Simulation summary

DFT-r2SCAN predicts that NaCaCu₂Ge₂ (P-3m1, No. 164) has a heat of formation of -0.21 eV atom⁻¹.

r2SCAN, of the electrons alone, at long wavelengths predicts that CsLa(SeO₄)₂ (P2₁/c, No. 14) has a refractive index n of 1.685 and a birefringence of 0.125.

r2SCAN, static, by perturbation theory predicts that PbSeO3 (R3m) has a powder average of the second-order non-linear coefficient d at zero frequency of 1.40 pm/V and a maximum co-polarised NLO coefficient d in the static limit of 2.19 pm/V.

DFT-r2SCAN predicts that Mg₂PbP₂ (Pnma, No. 62) has a magnetization M of 0.00 μB/atom.

derived from G0W0@r2SCAN predicts that MgCd₃Se₄ (P-43m, No. 215) (start: r²SCAN) has a calculated G0W0 bandgap mismatch relative to a target of 2.3 eV of 0.01 eV.

r2SCAN+rVV10 gives ErOBr (P4/nmm, No. 129) (temperature: 300) a vdW-corrected r2SCAN phonon thermal conductivity κ_ph in the direction of best heat conduction at 300 K of 9.6 W/(m·K), an isotropic average of the lattice thermal conductivity tensor at 300 K without isotopic disorder (phonon Boltzmann equation, r2SCAN meta-GGA) of 6.78 W/(m·K), a Γ_4ph/Γ_total of heat-carrying phonons at 300 K (r2SCAN, BTE) of 13 % and a phonon mean free path at which the normalized cumulative κ_L reaches 0.5 (BTE with r2SCAN, T = 300 K) of 15.0 nm.

DFT-r2SCAN predicts that Cs₃NbO₄ (I-42m, No. 121) has a magnetization M of 0.00 μB/atom.

the Bethe-Salpeter equation (on r2SCAN's bands, from HSE06's gap) gives Ba₂Ti₂SiO₈ (Pc, No. 7) (gap: HSE06) an optical gap (first bright exciton, based on the HSE06 fundamental gap) of 4.11 eV.

DFT-r2SCAN gives Rb₂Ni₃S₄ (Fmmm, No. 69) a static ε_r of 8.8.

r2SCAN+rVV10 gives Ca₃In₂As₄ (Pnnm, No. 58) a heat of formation of -1.04 eV atom⁻¹.

r2SCAN+rVV10 gives RaPdO₂ (Cmcm, No. 63) a calculated density of 8.28 g/cm^3, a decomposition energy ΔE_d (compound minus competing phases) of -14 meV/atom and an energy of cohesion of 4.71 eV atom⁻¹.

a learned potential, on a structure that the potential relaxed and DFT didn't gives Cs₂Ta₃Te₃ (P-6m2, No. 187) a V_MLIP (MLIP-relaxed geometry, not DFT-relaxed) of 32.77 A^3/atom, a MLIP formation energy (MLIP-relaxed structure, no DFT relaxation) of -0.612 eV atom⁻¹ and a MLP-predicted formation energy with respect to competing phases for a structure relaxed by the MLP only, without DFT of 92 meV/atom.

DFT-PBEsol gives fluorite-type CoSi2 (Fm-3m) (wavelength: 633, thickness: 10) a b* value of -15, a C*_ab of 15, a solar absorptance α_s (flat surface) of 43 %, a T_vis (daylight, 10 nm thick film) of 50 %, a width of the hyperbolic energy window of 0.00 eV and a reflectance contrast between polarisations at 633 nm of 0 points.

DFT-r2SCAN predicts that KHgAs (P4/nmm, No. 129) has a magnetization M of 0.00 μB/atom.

PBEsol, fully quasi-harmonic predicts that Be4B (P4/nmm) has an average linear CTE at 300 K from full quasi-harmonic PBEsol calculations of 10.0 ×10⁻⁶ K⁻¹.

r2SCAN+rVV10 predicts that HfZrSbI2 (P3m1) has a heat of formation of -0.72 eV atom⁻¹.

Boltzmann equation in r2SCAN+rVV10 gives beta-SrBr₂ (temperature: 300) a r²SCAN+rVV10 κ_l,avg at T = 300 K of 1.73 W/(m·K).

DFT-PBEsol gives LiScIrGe (F-43m, No. 216) a magnetization M of 0.00 μB/atom.

DFT-PBE gives HfNiSb (Pnma) an average volume per atom of 17.8 A^3/atom.

DFT-r2SCAN gives MgMo₃SeS₃ (P1, No. 1) a heat of formation of -0.94 eV atom⁻¹.

DFT-HSE06 gives ThTeSeI₂ (C2/m, No. 12) a calculated bandgap energy of 2.01 eV.

DFT-r2SCAN gives AgCdAl8 (P-3m1) a calculated density of 4.35 g/cm^3, a decomposition energy ΔE_d (compound minus competing phases) of 37 meV/atom, an energy of cohesion of 3.24 eV atom⁻¹ and a DOS at E_F of 0.36 per eV per atom.

r2SCAN with independent particles and HSE06's gap, at long wavelengths predicts that NaSbBr₂F₂ (P-1, No. 2) (gap: HSE06, wavelength: 589, thickness: 500) has a static refractive index in the independent-particle approximation of 1.96 and a Δn(ω→0) in the IPA of 0.421.

DFT-r2SCAN predicts that NbP₅O₁₅ (P1, No. 1) has a magnetization M of 0.00 μB/atom.

DFT-r2SCAN gives Li4P2O7 (P-1) a calculated density of 2.37 g/cm^3, a decomposition energy ΔE_d (compound minus competing phases) of -4 meV/atom and an energy of cohesion of 5.08 eV atom⁻¹.

Experiment gives Sr3PbO (Pm-3m) a volume of 27.32 Å³/atom (diffraction). DFT-r2SCAN predicts that antiperovskite Sr₃PbO (Pm-3m, No. 221) has an average volume per atom of 27.6 A^3/atom.

optB86b-vdW predicts that Li₁₉Cu₆Cl₁₇ (Cmmm, No. 65) has a calculated density of 2.75 g/cm^3, a decomposition energy ΔE_d (compound minus competing phases) of 36 meV/atom and a DOS at E_F of 0.08 per eV per atom.

DFT-PBEsol predicts that NiAl₂ (Fm-3m, No. 225) has a room-temperature resistivity of 5.2 μΩ·cm.

DFT-r2SCAN predicts that LuPtGe (Pnma, No. 62) has a calculated density of 13.24 g/cm^3, a decomposition energy ΔE_d (compound minus competing phases) of -81 meV/atom, an energy of cohesion of 5.81 eV atom⁻¹ and a DOS at E_F of 0.34 per eV per atom.

DFT-r2SCAN gives MgIrBi (F-43m, No. 216) an average interband ε_2 from 800 to 2500 nm of 20.7, a mean absorption cross section per unit volume of a small sphere in water at wavelengths from 700 to 1350 nm of 6.8 μm² per μm³ and a mean absorption cross section per unit volume of a small sphere in water at wavelengths from 400 to 700 nm of 22.3 μm² per μm³.

DFT-r2SCAN predicts that ThAuSn (P6₃mc, No. 186) has a magnetization M of 0.00 μB/atom.

DFT-r2SCAN gives chalcopyrite AgGaS2 (I-42d) a magnetization M of 0.00 μB/atom.